Computed values

Crystal; Space group; System; Functional; Remark; Result; observed
Fe2Pt3Ni3; Pmm2; -; EAM (force field); -; bulk modulus 189 GPa; -
cubic RbCdF3; -; neutral interstitial Cd (Cd_i), 40-atom cell, from the pure elements; DFT (PBE); doubtful: it includes the strain energy of another functional's geometry; formation energy E_f 3.4 eV; -
Sb2Se3; Pnma; neutral Se antisite on the Sb site (SeSb) (6-fold site), 40-atom cell; PBE+D3(BJ); -; "average displacement of first-nearest-neighbor atoms away from the defect site 0.019 Å; greatest distance moved by any host atom 0.370 Å"; -
monoclinic HfO2; -; -; HSE06@PBE; -; theoretical VBM–CBM gap 5.8 eV; band gap = 5.7 eV (monoclinic)
CuPt-ordered InAs0.5Sb0.5; R3m; Si-on-Sb substitution (SiSb), 1 in 7; PET-MAD-S 1.6 (machine-learned potential); -; substitution energy E_sub 1.0 eV; -
ZrSeTe; P3m1; 2D form, 3 layers; DFT (r2SCAN); -; theoretical VBM–CBM gap 0.0 eV; -
TiNiGeSi; Pmn2_1; -; RPBE; doubtful: it includes the strain energy of another functional's geometry; ΔHf -0.4 eV per atom; -
TaSi2; P3_112; Mo-on-Ta substitution (MoTa), 1 in 9; DFT (PBEsol); -; substitution energy E_sub 0.1 eV; -
HfZr2MoB8; Pmmm; neutral B vacancy (VB) (site 1 of 2), 24-atom cell; TPSS; -; near-Fermi-level density of states (DOS, window half-width ≈ 0.4 eV) 0.187 states/eV per atom; -
BiSbSe2Te; R3m; sheet, 2 layers; PBE+D3(BJ); -; theoretical direct band gap 0.586 eV; bulk BiSbSe2Te (tetradymite solid solution, R-3m): band gap = 0.3 eV (77 K, scanning tunneling spectroscopy)
WP2; C2/m; (100) surface, 14.8 Å film; PBE+rVV10L; -; workfunction 4.7 eV; -
Ti2VC3; Immm; (001)-oriented surface, 18.0 Å film; rev-vdW-DF2; -; near-Fermi-level density of states (DOS, window half-width ≈ 0.2 eV) 0.353 states/eV per atom; -